Simulation summary

Formula, Space group, System, expt., Method, Calculated smallest valence-to-conduction band gap at the same k-point [eV]
SrTiF6, R-3m, -, -, PBEsol, 4.543
MgGa2O4, Cmcm, on the lattice of MgAl2O4, -, HSE06, 6.016
triclinic BaAg2GeSSe3, #1, -1% [100] uniaxial strain, -, evGW0@r2SCAN, 1.658
trigonal TiSnPtSe6, #149, at a pressure of 6 GPa, -, r2SCAN0, 1.153
CuAu-ordered CuAlS2, -, -, "CuAlS2 (chalcopyrite, I-42d): band gap 3.5 eV", N12-SX, 2.941
rhombohedral HgIn4P4Se, #160, -, -, WC, 0.322
monoclinic GeSe2O6, #14, "biaxially strained by +1% in the (100) plane, cell otherwise fixed", "unstrained GeSe2O6 (P21/c): band gap 5.27 eV (powder, optical diffuse reflectance)", HSE06, 5.742
B3 BeSe, -, +1.12% [001]/[110] shear strain, "unstrained BeSe (zincblende, F-43m): smallest direct gap 5.5 eV (direct gap at zone centre)", GLLB-SC, 5.872
hexagonal MgCuP, #186, -, -, rSCAN, 0.890
trigonal NaCaInF6, #143, -, -, LDA, 4.807
RbNa2NbO4, I-42m, -, -, TASK, 6.608
tetragonal Cu2ZnCl4, #111, with the lattice vectors of Cu2ZnBr4, -, HSE06, 2.963
InGaS2, R3m, +1% uniaxial strain along [0001], -, rVV10, 0.658
cubic ordered Mg0.75Cd0.25S, #215, -2.25% [001] uniaxial strain, -, HLE17, 3.712
tetragonal Sr2Cu2CdO2Se2, #139, -, -, r2SCAN, 1.161
trigonal GeSn2Se2Te, #156, -, -, optB86b-vdW, 0.401
Rb2WO2F4, C2/m, on the lattice of K2WO2F4, -, vdW-DF2, 2.139
hexagonal GaS, -, -, smallest direct gap 3.05 eV, HSE06+D3(BJ), 2.680
monoclinic InAlGa2TeSe3, #8, (100) plane strained biaxially by +1.6%, -, mBEEF, 0.934
tetragonal Ga2SiTe, #122, -2% [001] uniaxial strain, -, mTASK, 1.698
hexagonal NaBC, #194, "biaxially strained by +3% in the (0001) plane, cell otherwise fixed", -, r2SCANh, 2.052
H2ScBr5, P1, -, -, DD-r2SCANH, 5.370
K2HgPbO4, P2/m, -, -, GW (G₀W₀@r2SCAN), 1.352
NOClF4, I4cm, at 1.5 GPa, -, DSH, 6.553